Simulation summary

InSb (space group Cmcm, #63); DFT-PBEsol; computed E_gap: 0.00 eV [experimental value: InSb (sphalerite, F-43m): band gap 0.17 eV (300 K, direct)]
Sr2UZnO6 (space group Fm-3m, #225); PBEsol+U; computed E_gap: 3.00 eV
Sc4AsP3S8Se8 (space group C2, #5); DFT-r2SCAN; computed E_gap: 1.11 eV
LaHAt2 (space group R3m, #160), fixed LaFAt2 cell; DSH; computed E_gap: 4.19 eV
Mn7Ni (space group Pmmm, #47), (001) plane strained biaxially by +3%; PBEsol+DMFT; computed E_gap: 0.00 eV
Zr5PtFe4 (space group P4/mmm), no spin; DFT-r2SCAN; computed E_gap: 0.00 eV
Cu2TiSeTe2 (space group Cmc21, #36), uniaxial [010] strain of -1%; DFT-PBEsol; computed E_gap: 0.00 eV
C4H20B4Cl2N2O6 (space group P-1, #2), P = 3 GPa; HSE06+D3; computed E_gap: 5.25 eV
I-Cu2WS4 (space group I-42m, #121); DFT-HSE06; computed E_gap: 2.09 eV [experimental value: band gap 2.1 eV (powder, diffuse reflectance)]
Nb2Ir2GaBi (space group I-42d, #122), fixed Nb2Co2GaBi cell; HSE12s; computed E_gap: 1.07 eV
SrCaMgPAs (space group Cmc21, #36), (100) plane strained biaxially by +2.4%; DFT-PBEsol; computed E_gap: 1.16 eV
Al3Se3S (space group R-3m, #166); DFT-HSE06; computed E_gap: 0.00 eV
Rb2Li2ZrS4 (space group P1, #1); DFT-PBEsol; computed E_gap: 0.77 eV
CsSbF4 (space group C2, #5); DD-r2SCANH; computed E_gap: 7.97 eV
khatyrkite (Al2Cu), under biaxial strain of +2.4% in the (100) plane, other dimensions fixed; DFT-HSE06; computed E_gap: 0.00 eV [experimental value: unstrained Al2Cu (Al2Cu type, I4/mcm): band gap 0 eV (a metal, no gap)]
Na2Mg2AsP (space group P-4m2); DFT-HSE06; computed E_gap: 2.00 eV
MgNi2O4 (space group Cmcm, #63), fixed MgTi2O4 cell; DFT-HSE06; computed E_gap: 0.00 eV
Ag3Mn3VS8 (space group R-3m, #166), fixed Ag3Mn3VSe8 cell; DFT-r2SCAN; computed E_gap: 0.00 eV
TaNbW2Co8 (space group P3m1, #156), uniaxial [1-100] strain of -3%; DFT-PBEsol; computed E_gap: 0.00 eV
Sn5Se6 (space group C2/m, #12); DFT-HSE06; computed E_gap: 0.00 eV
PbSnS2 (space group Amm2, #38), (001) plane strained biaxially by +0.5%; RS-DDH; computed E_gap: 1.00 eV [experimental value: unstrained PbSnS2 (Pnma): optical gap 1.05 eV]
Hf3S5Te (space group P3m1, #156); DFT (LDA); computed E_gap: 0.00 eV
SrSnN2O8 (space group C2/m, #12); DFT-HSE06; computed E_gap: 4.80 eV
HBr phase III (space group Cmc21, #36), (001) plane strained biaxially by +1.2%; GW (G₀W₀@PBE); computed E_gap: 7.22 eV